First-principles data

Experimentally, KH (Fm-3m) has a = 5.7 Å (B1). According to rev-vdW-DF2, rock-salt KH has an a-axis lattice constant of 5.628 Å. In the lab, TeO2 (P41212) shows a = 4.81, c = 7.613 Å (paratellurite, tetragonal). According to vdW-DF3-opt2, α-TeO$_2$ (space group P4$_1$2$_1$2, no. 92) has an a-axis lattice constant of 4.833 Å and a lattice parameter c of 7.507 Å. Measurements on BaZn2As2 (Pnma) find a = 10.01, b = 4.246, c = 10.91 Å (diffraction, on the paper's own axes). According to HSE, α-BaZn2As2 (space group Pnma) has an a-axis lattice constant of 10.077 Å, a unit cell dimension b of 4.260 Å and a lattice parameter c of 10.905 Å. Experimentally, Sc3In (P63/mmc) has a = 6.421, c = 5.183 Å (D0_19). According to rVV10, hexagonal Sc$_3$In (space group P6$_3$/mmc, no. 194) has an a-axis lattice constant of 6.416 Å and a lattice parameter c of 5.211 Å. Experimentally, HgCl2 (Pnma) has a = 12.735, b = 5.963, c = 4.325 Å (diffraction, on the paper's own axes). According to r2SCAN+D4, HgCl$_2$ (space group Pnma, no. 62) has an a-axis lattice constant of 12.737 Å, a unit cell dimension b of 5.930 Å and a lattice parameter c of 4.317 Å. Experimentally, SrSn2Se4 (Fdd2) has a = 21.892, b = 21.893, c = 13.547 Å (293 K, diffraction, on the paper's own axes). At the vdW-DF3-opt2 level, SrSn$_2$Se$_4$ (space group Fdd2, no. 43) (remark: it relaxed far from the starting structure) shows an a-axis lattice constant of 20.997 Å, a unit cell dimension b of 21.138 Å and a lattice parameter c of 14.916 Å. Measurements on CaI2 (P-3m1) find a = 4.502 Å (CdI2 type). At the r2SCAN+D3 level, CaI$_2$ (space group P$\bar{3}$m1, no. 164) shows an a-axis lattice constant of 4.475 Å and a lattice parameter c of 7.000 Å. In the lab, Er2CdS4 (Fd-3m) shows a = 11.135 Å (spinel). At the OFR2 level, Er$_2$CdS$_4$ (space group Fd$\bar{3}$m, no. 227) shows an a-axis lattice constant of 11.071 Å. In experiments on MgTe (P63mc), a = 4.53, c = 7.406 Å (wurtzite, 300 K). According to HSE, wurtzite MgTe has an a-axis lattice constant of 4.585 Å and a lattice parameter c of 7.431 Å. When Na2IrO3 (C2/m) is measured, a = 5.43, b = 9.4, c = 5.61 Å (single crystal, single-crystal XRD, on the paper's own axes). According to r2SCANh, honeycomb Na$_2$IrO$_3$ has an a-axis lattice constant of 5.448 Å, a unit cell dimension b of 9.386 Å, a lattice parameter c of 5.540 Å and a β of 109.42 deg. Measurements on NaYbS2 (R-3m) find a = 3.91, c = 20 Å (diffraction). At the GGA-PBEsol level, NaYbS$_2$ (space group R$\bar{3}$m, no. 166) shows an a-axis lattice constant of 3.890 Å and a lattice parameter c of 19.688 Å. Measurements on TmNi2B2C (I4/mmm) find a = 3.487, c = 10.586 Å (295 K, neutron diffraction). At the HSEsol level, TmNi₂B₂C (space group I4/mmm) shows an a-axis lattice constant of 3.469 Å and a lattice parameter c of 10.158 Å. Experiment gives Pd3Sn (Pm-3m) a = 3.978 Å (296 K, powder XRD). According to r2SCAN+D4, L12 Pd3Sn (space group Pm-3m) has an a-axis lattice constant of 3.989 Å. Experimentally, YH2 (Fm-3m) has a = 5.208 Å (fluorite, 298 K). According to optB86b-vdW, delta-YH$_2$ (space group Fm$\bar{3}$m, no. 225) has an a-axis lattice constant of 5.193 Å. Experimentally, DyNiSb (F-43m) has a = 6.298 Å (MgAgAs type (half-Heusler)). At the GGA-PBEsol level, DyNiSb (space group F$\bar{4}$3m, no. 216) shows an a-axis lattice constant of 6.255 Å. Experimentally, KLuW2O8 (C2/c) has a = 10.576, b = 10.214, c = 7.487 Å (single crystal, single-crystal X-ray diffraction, on the paper's own axes). According to r2SCANh, KLuW2O8 (space group C2/c) has an a-axis lattice constant of 10.608 Å, a unit cell dimension b of 10.232 Å, a lattice parameter c of 7.475 Å and a β of 130.85 deg. Experiment gives SmRh2 (Fd-3m) a = 7.539 Å (MgCu2 type). According to HSEsol, cubic Laves phase SmRh$_2$ has an a-axis lattice constant of 7.458 Å. As measured, La3S4 (I-43d) has a = 8.724 Å (single crystal, 300 K). At the PBE+D3 level, La3S4 (space group I-43d) shows an a-axis lattice constant of 8.638 Å. In the lab, AgGaTe2 (I-42d) shows a = 6.301, c = 11.96 Å (chalcopyrite, 298 K). At the HSEsol level, AgGaTe2 (space group I-42d) shows an a-axis lattice constant of 6.290 Å and a lattice parameter c of 12.016 Å. In the lab, Zr5Sn3 (P63/mcm) shows a = 8.461 Å (Mn5Si3 type). According to r²SCAN, Zr$_5$Sn$_3$ (space group P6$_3$/mcm, no. 193) has an a-axis lattice constant of 8.522 Å. As measured, SrGe2 (P-3m1) has a = 4.104, c = 5.165 Å (diffraction). At the r2SCAN-L level, SrGe$_2$ (space group P$\bar{3}$m1, no. 164) shows an a-axis lattice constant of 4.122 Å and a lattice parameter c of 5.170 Å. Experimentally, YAg2 (I4/mmm) has a = 3.701, c = 9.201 Å (MoSi2 type). According to GGA-PBEsol, YAg$_2$ (space group I4/mmm, no. 139) has an a-axis lattice constant of 3.674 Å and a lattice parameter c of 9.115 Å. Experimentally, SmAlO3 (Pnma) has a = 5.29, b = 7.474, c = 5.291 Å (diffraction, on the paper's own axes). According to r²SCAN, SmAlO$_3$ perovskite has an a-axis lattice constant of 5.289 Å, a unit cell dimension b of 7.470 Å and a lattice parameter c of 5.286 Å. Experiment gives KI (Fm-3m) a = 7.06 Å. At the GGA-PBE level, KI (space group Fm-3m) shows an a-axis lattice constant of 7.180 Å.